Computed values

Task: estimate the GGA-PBEsol result for Pd₆SiGe₂ (P6̄, No. 174).
Answer: volume 14.5 Å³/atom

Experiment gives PdSe (P42/mbc) a volume of 19.50 Å³/atom (153 K, diffraction).
Task: estimate the GGA-PBEsol result for PdSe (P63/mmc).
Answer: volume 17.8 Å³/atom

Q: What does SevenNet-0+D3(BJ) (machine-learned potential) give for GaAlO₃ (R3c, No. 161)?
A: The volume is 9.2 Å³/atom.

Task: estimate the PET-OMAD-S (machine-learned potential) result for SrAu₂As₂ (P4/nmm, No. 129).
Answer: volume 21.6 Å³/atom

Q: What does GGA-PBEsol give for YB₃C₃ (R3m, No. 160)?
A: The volume is 9.6 Å³/atom.

Q: What does MACE-MPA-0 (machine-learned potential) give for In₂AlN₃ (Cmc2₁, No. 36)?
A: The volume is 14.0 Å³/atom.

In the lab, Cd (P63/mmc) shows a volume of 21.59 Å³/atom (diffraction).
Q: What does PET-OMat-S (machine-learned potential) give for hcp Cd?
A: The volume is 22.7 Å³/atom.

As measured, Sb (R-3m) has a volume of 30.20 Å³/atom (diffraction).
Q: What does DFT-LDA give for rhombohedral Sb (R-3m)?
A: The volume is 29.4 Å³/atom.

Experimentally, In (I4/mmm) has a volume of 25.49 Å³/atom (diffraction).
Task: estimate the MS2 result for In (Im-3m).
Answer: volume 25.4 Å³/atom

In experiments on SrTiO3 (I4/mcm), the volume is 11.84 Å³/atom (diffraction).
Q: What does GGA-PBE give for antiferrodistortive SrTiO₃?
A: The volume is 12.3 Å³/atom.

Task: estimate the PET-MAD-S 1.6 (machine-learned potential) result for TiNbSi₄ (Pmma, No. 51).
Answer: volume 14.4 Å³/atom

As measured, Ge (P43212) has a volume of 20.45 Å³/atom (diffraction).
Q: What does GFN1-xTB (tight binding) give for Ge (P4₃2₁2, No. 96)?
A: The volume is 22.4 Å³/atom.

Task: estimate the GFN1-xTB (tight binding) result for AlInGa₂P₄ (I4̄2m, No. 121).
Answer: volume 22.8 Å³/atom

Q: What does PET-MAD-S 1.6 (machine-learned potential) give for Ti₂Mo₃ (C2/m, No. 12)?
A: The volume is 16.0 Å³/atom.

Task: estimate the PBEsol+D3(BJ) result for PbMg2I3Br3 (Pm).
Answer: volume 30.0 Å³/atom

Task: estimate the GGA-PBEsol result for GaIn3Sb3As (Aem2).
Answer: volume 31.4 Å³/atom

Task: estimate the MACE-MPA-0 (machine-learned potential) result for In4PAs2Sb (Pmm2).
Answer: volume 30.3 Å³/atom

As measured, CaBr2 (Pnnm) has a volume of 32.74 Å³/atom (diffraction).
Task: estimate the GGA-PBEsol result for CaCl2-type CaBr2 (Pnnm).
Answer: volume 31.9 Å³/atom

Measurements on CuTe (Pmmn) find a volume of 22.45 Å³/atom (diffraction).
Q: What does rev-vdW-DF2 give for vulcanite CuTe (Pmmn)?
A: The volume is 22.5 Å³/atom.

Q: What does MACE-MPA-0 (machine-learned potential) give for Mg₂SnSiO₆ (R3, No. 146)?
A: The volume is 10.4 Å³/atom.

Q: What does MACE-MPA-0 (machine-learned potential) give for HgZnS₂ (R3m, No. 160)?
A: The volume is 23.5 Å³/atom.

Q: What does SevenNet-0 (machine-learned potential) give for Sn₂Sb₂Se₂Te₃ (Cm, No. 8)?
A: The volume is 33.1 Å³/atom.

In the lab, TiO2 (P42/mnm) shows a volume of 10.38 Å³/atom (diffraction).
Q: What does DFT-LDA give for rutile (TiO₂)?
A: The volume is 10.1 Å³/atom.

Measurements on RbAu5 (P6/mmm) find a volume of 21.29 Å³/atom (diffraction).
Q: What does r²SCAN give for RbAu₅ (P6/mmm, No. 191) (remark: doubtful: the k-mesh, or the interpolation on it, may be too coarse)?
A: The volume is 22.1 Å³/atom.